First-principles data

alpha-tin was studied in LAK (remark: without LO-TO splitting), where its highest phonon wavenumber at q = 0 (without LO–TO splitting) equals 166 cm⁻¹. As measured, Sn (alpha-Sn, diamond structure, Fd-3m) has a highest zone-centre phonon of 197 cm⁻¹ (film, Raman spectroscopy).

tetragonal ordered Hf0.5Zr0.5O2 [P-4m2, no. 115] (-1% biaxial strain in the (001) plane) was studied in SevenNet-0+D3(BJ) (machine-learned potential) (remark: without LO-TO splitting), where its highest phonon wavenumber at q = 0 (without LO–TO splitting) equals 657 cm⁻¹.

trigonal ordered GaTe0.25Se0.25S0.5 [P3m1, no. 156] was studied in PET-OMAD-S+D3(BJ) (machine-learned potential) (remark: without LO-TO splitting), where its highest phonon wavenumber at q = 0 (without LO–TO splitting) equals 334 cm⁻¹.

TiCo4Al [F-43m] was studied in MACE-MPA-0 (machine-learned potential) (remark: without LO-TO splitting), where its highest phonon wavenumber at q = 0 (without LO–TO splitting) equals 378 cm⁻¹.

Within DFT-PBE, hcp copper (+2.4% biaxial strain in the (11-20) plane) (remark: without LO-TO splitting) is found to have a highest phonon wavenumber at q = 0 (without LO–TO splitting) of 244 cm⁻¹.

rhombohedral lutetium scandate [R3m, no. 160] (+1.5% uniaxial strain along [0001]) was studied in PET-OMat-S (machine-learned potential) (remark: without LO-TO splitting), where its highest phonon wavenumber at q = 0 (without LO–TO splitting) equals 593 cm⁻¹.

Within Stillinger-Weber (force field), hexagonal zinc telluride [P6_3mc, no. 186] (remark: without LO-TO splitting) is found to have a highest phonon wavenumber at q = 0 (without LO–TO splitting) of 280 cm⁻¹. In the lab, ZnTe (zinc blende, F-43m) shows a highest zone-centre phonon of 177 cm⁻¹ (single crystal, 300 K, off-resonance Raman).

Within DFT-PBE, rutile SnO2 [P42/mnm] (+1% biaxial strain in the (001) plane) (remark: without LO-TO splitting) is found to have a highest phonon wavenumber at q = 0 (without LO–TO splitting) of 690 cm⁻¹. Measurements on unstrained SnO2 (rutile, P42/mnm) find a highest zone-centre phonon of 776 cm⁻¹ (single crystal, B2g, Raman).